1. YInTi2O7 (Imma): HSE06 heat of formation -2.95 eV atom⁻¹
2. Au8Bi2Sb (C2/m): r2SCAN density 14.99 g/cm^3, mean NN distance 2.825 Å, lattice constant b 13.55 Å, unit-cell edge length c 5.832 Å, cell angle beta (conventional cell) 130.4 degrees, mean Bi-site bond distance (CN = 10) 3.088 Å
3. Mn2PtIn (F-43m), on the lattice of Mn2CoIn: PBEsol average Fermi velocity 2.882 10⁵ m/s, degree of spin polarisation around E_F -21.52 %, largest atomic spin magnetic moment 3.178 Bohr magnetons
4. VW3Se8 (Pmm2): rev-vdW-DF2 average volume per atom 20.4 Å³/atom
5. Ba2Ag2HfSe4S (Cm): PBEsol average volume per atom 25.1 Å³/atom
6. MgSiCl6 (R-3): LDA (remark: doubtful: it includes the strain energy of another functional's geometry) heat of formation -1.57 eV atom⁻¹
7. LaAuGa2Al4 (P4/mmm): MACE-MPA-0 (machine-learned potential) heat of formation -0.51 eV atom⁻¹
8. Pd12In3Sn (P4/mmm), in the Ag12In3Sn lattice: r2SCAN N(E) within ~0.4 eV of E_F 0.789 states/eV per atom
9. Sc3Rh2Pt (P4/mmm), (001) biaxial strain, ε = -2%: LDA (VWN) calculated electronic band gap 0.00 eV
10. W3Cu2Al4 (C2/m): PET-OMAD-S (machine-learned potential) (remark: without LO-TO splitting) highest Γ-point phonon frequency 417 cm^-1
11. B19 MoPt, (001) biaxial strain, ε_∥ = +3%, ε_⊥ = 0: PET-MAD-S 1.6 (machine-learned potential) E(ε) − E(0) 52.77 meV atom⁻¹, mean in-plane stress σ_∥ (positive = tensile) 17.76 GPa
12. IrCo3 (P-6m2): LDA (remark: not the ground state; doubtful: the average over energy may be far from the value at the Fermi level itself, and can even change the other way) N(E) within ~0.2 eV of E_F 1.297 states/eV per atom
13. MgPb3Se2Te2 (Cmm2): PBEsol median energy of optical transitions 2.449 eV
14. Cs2IrCl2Br4 (I4/mmm): BLYP (remark: doubtful: it includes the strain energy of another functional's geometry) heat of formation -1.28 eV atom⁻¹
15. Cr4PdAlS8 (F-43m), spins parallel: HSE06 total magnetic moment per atom 0.79 μB/atom
16. Ge6Se5Te (C2/m): MACE-MPA-0 (machine-learned potential) heat of formation -0.19 eV atom⁻¹
17. Ni3Zn (I4/mmm): optB86b-vdW average volume per atom 11.2 Å³/atom
18. pyrochlore Bi2Os2O7: mBEEF (remark: doubtful: it includes the strain energy of another functional's geometry) heat of formation -1.01 eV atom⁻¹
19. AuCd2 (Immm): PBEsol density 12.20 g/cm^3, mean NN distance 2.910 Å, unit-cell edge length a 3.567 Å, lattice constant b 3.630 Å, unit-cell edge length c 8.867 Å, mean Cd-site bond distance (CN = 12) 3.052 Å
20. NbSiSe (P4/nmm): r2SCAN N(E) within ~0.2 eV of E_F 0.391 states/eV per atom
21. ZrTi3O8 (Pm), uniaxially strained by +2.4% along [010], zero transverse strain: HSE06 calculated electronic band gap 4.11 eV
22. Sr2Ti2Sb2OF2 (I4/mmm), +2.25% biaxial strain in the (001) plane: LDA (VWN) N(E) within ~0.2 eV of E_F 0.436 states/eV per atom
23. FeGa3 (P42/mnm), ε_[100] = -0.75%, uniaxial: MACE-MPA-0+D3(BJ) (machine-learned potential) E(ε) − E(0) 0.357 meV atom⁻¹, axial stress under uniaxial loading (tensile positive) -0.991 GPa
24. L12 TaCo3 (Pm-3m), ε_[111] = -3%, uniaxial: PBEsol average volume per atom 11.4 Å³/atom [observed: unstrained TaCo3 (Pm-3m): volume 12.36 Å³/atom (diffraction)]
25. Mg5SSe4 (Immm): MS2 hole effective mass (harmonic mean over directions) 0.601 m₀
26. MgAl2P2 (P63/mmc): PBEsol average volume per atom 19.3 Å³/atom
27. MgHf2B6 (P6/mmm): HSE03 N(E) within ~0.2 eV of E_F 0.141 states/eV per atom
28. MnPt3Co2 (Pmm2): v2-sregTM calculated electronic band gap 0.00 eV
29. TiSeO5 (C2/c): PBEsol average volume per atom 13.5 Å³/atom
30. Mn3FeCo4 (P4/mmm): PBEsol bulk elastic modulus 220 GPa
31. Mn2Ga2S5 (P63/mmc): rev-vdW-DF2 (remark: not the ground state) total magnetic moment per atom 0.93 μB/atom
32. Zr4RhCo (I422): PET-OMat-S (machine-learned potential) average volume per atom 19.3 Å³/atom